{"compound": "CaPdAg4", "space_group": "F-43m, no. 216", "method": "r2SCAN", "frequency of the lowest Γ-point optical mode (negative values denote imaginary frequencies) [cm^-1]": 36.29}
{"compound": "RhPdO2", "space_group": "R-3m, no. 166", "system": "-1% [11-20] uniaxial strain", "method": "PBEsol+DMFT", "largest long-lived d-shell local moment in the paramagnetic state [μB]": 0.131, "largest instantaneous d-shell moment m_inst [μB]": 1.033, "ratio of the quasiparticle effective mass to the band mass": 1.309}
{"compound": "BaSrICl3", "space_group": "R3m, no. 160", "method": "HSE06", "average volume per atom [Å³ per atom]": 35.8}
{"compound": "Cs2PdCuCl6", "space_group": "I4/mmm, no. 139", "method": "HSE06", "average volume per atom [Å³ per atom]": 27.2}
{"compound": "Nb6RhNi", "space_group": "Pm-3, no. 200", "method": "PBEsol", "frequency of the lowest Γ-point optical mode (negative values denote imaginary frequencies) [cm^-1]": 108.6, "total EPC strength λ": 0.533, "electronic mean free path at T = 300 K [nm]": 2.875}
{"compound": "Ca2MnO3", "space_group": "Immm, no. 71", "method": "PBEsol", "computed band-gap energy [eV]": 0.00}
{"compound": "Sc2Pd4ZnGa", "space_group": "P4/mmm, no. 123", "method": "HSE06", "computed band-gap energy [eV]": 0.00}
{"compound": "TiCoCuAl", "space_group": "Pmm2, no. 25", "method": "EAM (force field)", "remark": "doubtful: it relaxed to a cell whose proportions differ from the given one's by over 8%", "GH [GPa]": 31.94, "aggregate Young's modulus Y (VRH) [GPa]": 86.80, "Poisson's ratio (Hill)": 0.359, "polycrystalline longitudinal sound velocity [km s⁻¹]": 5.026, "vt (polycrystal) [km s⁻¹]": 2.359, "Debye characteristic temperature from elastic data [K]": 325.9}
{"compound": "RuPt2Zn", "space_group": "I-4m2, no. 119", "method": "MS2", "density of states within about 0.2 eV of the Fermi energy [states/eV per atom]": 0.760, "average vF [10⁵ m/s]": 2.286}
{"compound": "CoIrGe2", "space_group": "Pmn21", "system": "+1% uniaxial strain along [010]", "method": "HSE06", "remark": "doubtful: it relaxed to a cell whose proportions differ from the given one's by over 8%", "computed band-gap energy [eV]": 0.00}
{"compound": "In2BAs2Sb", "space_group": "Imm2", "method": "WC", "formation energy per atom [eV per atom]": 0.04}
{"compound": "Zn8SnGe3O16", "space_group": "Cm, no. 8", "method": "MACE-MPA-0 (machine-learned potential)", "formation energy per atom [eV per atom]": -1.61}
{"compound": "SrCaNI", "space_group": "P-3m1", "method": "r²SCAN+rVV10+SOC", "average volume per atom [Å³ per atom]": 24.4}
{"compound": "In4Al2As3P3", "space_group": "P3m1, no. 156", "method": "r2SCAN", "remark": "without LO-TO splitting", "highest-frequency Γ mode without LO–TO splitting [cm^-1]": 439}
{"compound": "PbSi7C2Ge6", "space_group": "Imm2, no. 44", "method": "PBEsol", "formation energy per atom [eV per atom]": 0.37}
{"compound": "In4P3Sb", "space_group": "Amm2", "method": "PBEsol", "frequency of the lowest Γ-point optical mode (negative values denote imaginary frequencies) [cm^-1]": 32.61, "Tr(κL)/3 at 300 K [W/(m K)]": 13.45, "isotropic average of the lattice thermal conductivity tensor at 300 K in the absence of isotopic disorder [W/(m K)]": 13.50}
{"compound": "hexagonal Sb2Te", "system": "+0.75% (10-10) biaxial strain", "method": "r²SCAN+D3(BJ)", "c [Å]": 17.89, "ρ [g/cm³]": 6.421, "average distance from each atom to its closest neighbor [Å]": 2.975, "shortest Sb nearest-neighbour distance [Å]": 2.905, "largest Sb–ligand distance in the first coordination shell [Å]": 3.170, "strain perpendicular to the (10-10) plane [%]": -0.617, "observed": "unstrained Sb2Te (P-3m1): a = 4.25, c = 17.58 Å"}
{"compound": "BaGe2O3", "space_group": "Imma", "method": "PBEsol", "remark": "without LO-TO splitting", "highest-frequency Γ mode without LO–TO splitting [cm^-1]": 646}
{"compound": "Cu2B2STeSe2", "space_group": "C2, no. 5", "method": "PET-MAD-S 1.6 (machine-learned potential)", "average volume per atom [Å³ per atom]": 17.3}
{"compound": "Mg2BeO3", "space_group": "Cc, no. 9", "method": "MACE-MPA-0 (machine-learned potential)", "formation energy per atom [eV per atom]": -2.72}
{"compound": "gamma-MoC", "system": "-1% (0001) biaxial strain", "method": "WC+SOC", "density of states within about 0.2 eV of the Fermi energy [states/eV per atom]": 0.211, "average vF [10⁵ m/s]": 5.595}
{"compound": "AlB2-type TaB2", "system": "-1.2% (10-10) biaxial strain", "method": "BEEF-vdW", "average volume per atom [Å³ per atom]": 9.1, "observed": "unstrained TaB2 (P6/mmm): volume 8.93 Å³/atom (diffraction)"}
{"compound": "rock-salt BaO", "space_group": "Fm-3m", "system": "+2.4% biaxial strain in the (001) plane, other dimensions held", "method": "PBEsol", "strain energy per atom [meV atom⁻¹]": 12.45, "mean in-plane stress σ∥ (positive = tensile) [GPa]": 3.738}
{"compound": "chalcostibite CuSbS2", "system": "+1.5% [100] uniaxial strain", "method": "PET-MAD-S 1.6 (machine-learned potential)", "Tr(κL)/3 at 300 K [W/(m K)]": 2.697, "isotropic average of the lattice thermal conductivity tensor at 300 K in the absence of isotopic disorder [W/(m K)]": 2.704, "observed": "unstrained CuSbS2 (Pnma): thermal conductivity 1.5 W/(m K) (300 K)"}